Calculated properties

formula; symmetry; case; method; remark; mean atomic volume [Å³ per atom]; experimental value
TaVN2; Pmm2; -3% uniaxial strain along [100]; PBE; -; 9.7; -
HfSn₃O₈; No. 111; -; SevenNet-0 (machine-learned potential); -; 11.8; -
TiVMoN₃; No. 156; at a pressure of 1.5 GPa; PBE; -; 9.4; -
2H-tungsten diselenide; -; -; r²SCAN+rVV10; -; 20.7; volume = 20.26 Å³/atom (diffraction)
NaLiFe₂F₆; No. 38; uniaxial strain ∥ [001]: -1%; PET-OMat-S (machine-learned potential); doubtful: it relaxed to a cell whose proportions differ from the given one's by over 8%; 11.7; -
hcp metallic rhodium; -; at a pressure of 3 GPa; r²SCAN; -; 13.7; Rh (Fm-3m) at ambient pressure: volume = 13.75 Å³/atom (diffraction)
Mg₂TlAl; No. 216; -; rSCAN; -; 22.4; -
RhAl₃; No. 221; -; PBE; -; 14.5; -
ReRu₉; No. 187; +0.5% isotropic strain within the (0001) plane; MACE-MPA-0 (machine-learned potential); -; 14.1; -
PbSi₄CGe₄; No. 160; -; PBEsol; -; 21.0; -
cesium hexachlorohafnate (Cs₂HfCl₆); No. 225; -; MACE-MPA-0 (machine-learned potential); -; 34.9; -
MgGeSi₂O₆; No. 146; -; rev-vdW-DF2; -; 11.7; -
Mo₂NbN₃; No. 174; -; MACE-MPA-0 (machine-learned potential); -; 11.1; -
rock salt terbium arsenide; -; -; SevenNet-0 (machine-learned potential); -; 25.1; volume = 24.69 Å³/atom (diffraction)
Hf₂Hg; No. 139; -; AM05; -; 20.6; -
Ta₂NbMoSe₈; No. 44; +2.4% isotropic strain within the (010) plane; PBE+D3(BJ); -; 21.7; -
rock salt lead(II) selenide; No. 225; -; PET-OMAD-S (machine-learned potential); -; 28.4; volume = 28.67 Å³/atom (298 K, diffraction)
palladium ditelluride (PdTe₂); No. 205; at a pressure of 1 GPa; PBEsol; -; 23.7; PdTe2 (P-3m1) at ambient pressure: volume = 23.90 Å³/atom (113 K, diffraction)
lithium metaaluminate (LiAlO₂); No. 65; -; PBE; -; 10.7; LiAlO2 (P41212): volume = 10.43 Å³/atom (345 K, diffraction)
indium(III) phosphide (InP); -; -; PBEsol; -; 25.4; volume = 25.03 Å³/atom (diffraction)
rock salt germanium monotelluride; -; -; PBEsol; -; 25.7; volume = 27.16 Å³/atom (diffraction)
cubic rhenium trioxide; No. 221; -; PET-OMat-S (machine-learned potential); -; 13.6; volume = 13.02 Å³/atom (diffraction)
copper(II) oxide (CuO); No. 131; +4.5% isotropic strain within the (100) plane; SevenNet-0 (machine-learned potential); -; 11.6; unstrained CuO (C2/c): volume = 10.13 Å³/atom (diffraction)
Ga₂Si₂O₇; No. 227; at a pressure of 6 GPa; PBEsol; -; 8.5; -